* lanthanum scandium telluride LaScTe in P4/nmm, (100)-oriented surface, slab thickness = 11.1 Å: revPBE work function 2.93 eV
* (101) β-Hg surface, slab thickness = 12.5 Å: PBEsol mean distance to the nearest neighbour 3.155 Å, distance between the film's outermost nuclei 10.26 Å, shortest distance between two atoms 3.155 Å
* yttrium tantalum silicide YTaSi2 in Pmc21, (010)-oriented surface, slab thickness = 10.6 Å: PBEsol surface energy 1.74 J/m2
* TiO2-II in Pbcn, neutral Ti vacancy, 24-atom cell: HSE06 calculated widest gap near the Fermi level 1.703 eV, calculated gap between filled and empty levels 0.043 eV, net spin moment of the cell 4 μB, largest spin moment on one atom 0.708 μB; vs experiment: TiO2 (Pbcn): band gap = 3.18 eV (powder, nanostructure, valence-loss EELS and UV-VIS diffuse reflectance)
* ScVSe2Te2 in P-6m2, Bi incorporated on the Se sublattice, 1 in every 8 substituted: PBE+D3(BJ) density of states within about 0.4 eV of the Fermi level 0.722 states/eV per atom, spin polarisation near the Fermi level -1.76 %, net spin moment of the cell 2.544 μB, largest spin moment on one atom 0.993 μB
* ordered SnSe0.5Te0.5 in C2/m, two-dimensional structure, 1-layer: HSE06@PBE ionization energy 4.30 eV
* Mn-Fe-Pt-Ni compound MnFePtNi9 in P4mm: PBE density 9.953 g/cm³, mean distance to the nearest neighbour 2.513 Å, lattice constant a 3.593 Å, lattice constant c 10.78 Å, mean distance from Fe to its 12 nearest neighbours 2.509 Å, mean distance from Mn to its 12 nearest neighbours 2.536 Å
* Ti-Mo compound TiMo in Pm-3m, Hf incorporated on the Ti sublattice, 1 in every 16 substituted: PBEsol substitution energy 0.26 eV
* cubic Li2S: PBEsol calculated band gap 3.20 eV
* HgCd2S2Se in P3m1, Mn substituting for Cd (next to 4 S), 1 in 8: HSE06 (remark: doubtful) net spin moment of the cell 5 μB
* CdBiO2Cl in P21/m: PBE+D3(BJ) mean spacing of the layers 5.985 Å
* L11 PtCu in R-3m, (11-20) surface, 9.5 Å film: PBEsol work function 4.93 eV
* (010) Cu2GeSe3 surface in Cc, slab thickness = 17.9 Å: r²SCAN mean distance to the nearest neighbour 2.375 Å, distance between the film's outermost nuclei 16.26 Å, shortest distance between two atoms 2.328 Å
* (11-20) ordered MgS0.5Se0.5 surface in P3m1, slab thickness = 6.2 Å: PBE+D3(BJ) calculated smallest direct gap 2.821 eV
* Ag, slab cut parallel to the (001) plane, around 10 angstroms thick, outermost silver swapped out for indium: PBEsol work function 4.24 eV
* SnSi5C6 in R3, neutral Si vacancy (site 3 of 3), 24-atom supercell, elemental reference states: PBE+D3 (remark: doubtful: it includes the strain energy of another functional's geometry) defect formation energy 7.72 eV
* ordered InGa0.5Al1.5PN2 in P1: PBE mean electron mass 0.16 m_e
* ordered Sn0.5Ge0.5 in P3m1, neutral Sn-on-Ge antisite (site 1 of 3), 24 atoms per supercell: r²SCAN density of states within about 0.4 eV of the Fermi level 0.119 states/eV per atom
* copper tin oxide CuSnO2 in P4mm: PBE+D3(BJ) volume 15.3 Å³/atom
* hafnium titanium carbide HfTi2C3 in P-3m1, (10-10)-oriented surface, slab thickness = 5.5 Å: r²SCAN density of states within about 0.2 eV of the Fermi level 0.686 states/eV per atom
* SnGe2STe2 in Cm, (010) surface, 8.4 Å film: PBE electron affinity 3.94 eV
* ordered Hf0.25Ti0.75NCl in Cmm2: LDA calculated band gap 0.73 eV
* gallium aluminum sulfide GaAlS3 in C2/m, (001)-oriented surface, slab thickness = 13.8 Å: PBE electron affinity 5.10 eV
* α-MnTe in P63/mmc: PBE lattice constant a 4.101 Å, lattice constant c 6.445 Å; vs experiment: a = 4.146, c = 6.709 Å (NiAs type (B8), X-ray diffraction)